[DFT (PBE)] orthorhombic Ba5Sn3 [No. 69], arsenic replacing tin (As_{Sn}) (8-fold site), sublattice concentration 1/12: D(E) averaged from about 0.4 eV below to about 0.4 eV above EF = 0.582 states/eV per atom
[DFT-LDA] hexagonal MnBi (manganese bismuthide) [No. 194]: D(E) averaged from about 0.4 eV below to about 0.4 eV above EF = 0.909 states/eV per atom, spin polarization near EF = -31.53 %, largest atomic spin magnetic moment = 2.972 μB [expt.: ordered moment = 3.9 μB (for Mn, at 5 K, by neutron diffraction, on a single crystal)]
[rVV10] trigonal Ge2InSbTe5 [No. 156], iodine replacing tellurium (I_{Te}) (site 3 of 5), sublattice concentration 1/20: D(E) averaged from about 0.4 eV below to about 0.4 eV above EF = 0.357 states/eV per atom
[WC] tetragonal Ni3Ag3Sn2 [No. 115]: D(E) averaged from about 0.4 eV below to about 0.4 eV above EF = 0.559 states/eV per atom
[PW91] monoclinic InB3P2Sb2 [No. 6]: D(E) averaged from about 0.4 eV below to about 0.4 eV above EF = 0.278 states/eV per atom
[DFT (PBE)] SnGe7 [P-43m], neutral O interstitial, 32-atom cell: D(E) averaged from about 0.4 eV below to about 0.4 eV above EF = 0.056 states/eV per atom
[DFT-LDA] fluorite-type CoSi2 [Fm-3m], Au substituting for Co, 1 in 8: D(E) averaged from about 0.4 eV below to about 0.4 eV above EF = 0.279 states/eV per atom
[DFT (PBEsol)] NbVSn2O8 [Immm]: D(E) averaged from about 0.4 eV below to about 0.4 eV above EF = 0.269 states/eV per atom, spin polarization near EF = 69.87 %, largest atomic spin magnetic moment = 1.680 μB
[MS2] trigonal TaSi5C6 [No. 156] (remark: doubtful: the average over energy may be far from the value at the Fermi level itself, and can even change the other way): D(E) averaged from about 0.4 eV below to about 0.4 eV above EF = 0.175 states/eV per atom
[LDA (VWN)] monoclinic TiTaC2 [No. 10]: D(E) averaged from about 0.4 eV below to about 0.4 eV above EF = 0.296 states/eV per atom
[DFT (PBE)] cubic LaB6 (lanthanum hexaboride) [No. 221], neutral carbon interstitial (C_{i}), 28-atom simulation cell: D(E) averaged from about 0.4 eV below to about 0.4 eV above EF = 0.112 states/eV per atom
[DFT (PBEsol)] hexagonal YbC6 [No. 194], neutral ytterbium vacancy (V_{Yb}), 56-atom simulation cell (remark: doubtful): D(E) averaged from about 0.4 eV below to about 0.4 eV above EF = 0.322 states/eV per atom
[SCAN] trigonal TaWSe2Te2 [No. 156], neutral selenium vacancy (V_{Se}) (next to 3 W), 24-atom simulation cell (remark: doubtful: the cells may differ in a second way, such as a distortion that only some of them made, so their differences needn't come from the stated change): D(E) averaged from about 0.4 eV below to about 0.4 eV above EF = 0.438 states/eV per atom
[r2SCAN meta-GGA] tetragonal ordered Co2Hf0.5Zr0.5Si2 [No. 123], germanium replacing silicon (Ge_{Si}) (site 2 of 2), 25% Ge doping: D(E) averaged from about 0.4 eV below to about 0.4 eV above EF = 0.520 states/eV per atom
[rev-vdW-DF2] 3R-Nb2CS2, chlorine replacing sulfur (Cl_{S}), sublattice concentration 1/14: D(E) averaged from about 0.4 eV below to about 0.4 eV above EF = 0.309 states/eV per atom
[DFT-LDA] Zr2Pt2Si3Ge [Pmm2]: D(E) averaged from about 0.4 eV below to about 0.4 eV above EF = 0.510 states/eV per atom
[r2SCAN meta-GGA] rocksalt titanium mononitride [No. 225], neutral hydrogen interstitial (H_{i}), 32-atom simulation cell: D(E) averaged from about 0.4 eV below to about 0.4 eV above EF = 0.399 states/eV per atom
[GFN1-xTB (tight binding)] Ge2SiC [Pmm2], Al substituting for C, 1 in 8: D(E) averaged from about 0.4 eV below to about 0.4 eV above EF = 0.167 states/eV per atom
[r²SCAN+D3(BJ)] hexagonal ZrCl3 (zirconium(III) chloride) [No. 193], neutral interstitial chlorine (Cl_{i}), 24-atom simulation cell (remark: doubtful): D(E) averaged from about 0.4 eV below to about 0.4 eV above EF = 0.094 states/eV per atom
[TPSS] trigonal TaGe2 (tantalum digermanide) [No. 153]: D(E) averaged from about 0.4 eV below to about 0.4 eV above EF = 0.319 states/eV per atom
[r2SCAN meta-GGA] orthorhombic Au3In [No. 59], gallium replacing indium (Ga_{In}), 12.5% Ga doping: D(E) averaged from about 0.4 eV below to about 0.4 eV above EF = 0.286 states/eV per atom
[r2SCAN meta-GGA] PdSe2 [Pa-3], Sb substituting for Se, 3.12% Sb: D(E) averaged from about 0.4 eV below to about 0.4 eV above EF = 0.540 states/eV per atom
[GFN1-xTB (tight binding)] orthorhombic ordered Sn0.5Si2Ge1.5C [No. 44]: D(E) averaged from about 0.4 eV below to about 0.4 eV above EF = 0.238 states/eV per atom, highest zone-center phonon frequency of the computed cell = 643.9 cm⁻¹, ΔE_mix vs. Imm2 SnSi4Ge5 and Imm2 SnSi4C5 = 146.4 meV/atom
[PBE+D3(BJ)] trigonal HfNbS4 [No. 164], neutral sulfur vacancy (V_{S}) (next to 3 Nb), 24-atom simulation cell: D(E) averaged from about 0.4 eV below to about 0.4 eV above EF = 0.320 states/eV per atom